DFT results

According to r2SCAN and r2SCAN+rVV10, C1 O1 S1 (R3m) has an electronic contribution to the dielectric constant of 2.53, an ionic contribution to the dielectric constant of 0.19, a refractive index of 1.59, a birefringence of 0.366, a reflectance R (hν < Eg) of 0.052 and an electronic contribution to the polarizability of 4.91 Å³ per formula unit. In experiments on C1 O1 S1 (R3m), the refractive index is 1.574 (film, at 670 nm, 50 K, two-angle laser interferometry).
At the r2SCAN meta-GGA level, As1 Hg1 O3 (P-31m) shows a mercury phonon band centre of 71 cm⁻¹, an arsenic phonon band centre of 314 cm⁻¹ and an oxygen phonon band centre of 501 cm⁻¹.
According to r2SCAN meta-GGA, NaInCr2O8·2H2O (C2/m) has a NN O–H separation of 0.98 Å, a NN Cr–O separation of 1.60 Å, a NN In–O separation of 2.14 Å and a NN Na–O separation of 2.54 Å.
According to r2SCAN+SOC, Al8 C3 N4 (R-3m) (remark: The undoped crystal's own electrons and holes change the coefficient by 10 μV/K or more up to 10²¹ per cm³ at 300 K, up to 10²¹ at 600 K and up to 10²¹ at 900 K, and the second set's often at heavier doping and lower temperature too. Those values, of which some even have their sign reversed, hang on the overlap, and on giving electrons and holes the same relaxation time. r2SCAN can close a real gap. HSE06 gives these bands no gap) has an a-axis electrical conductivity per relaxation time σ/τ of the undoped material at 300 K of 120 ×10¹⁸ per Ω m s, an a-axis electrical conductivity per relaxation time σ/τ of the undoped material at 600 K of 110 ×10¹⁸ per Ω m s and an a-axis electrical conductivity per relaxation time σ/τ of the undoped material at 900 K of 120 ×10¹⁸ per Ω m s.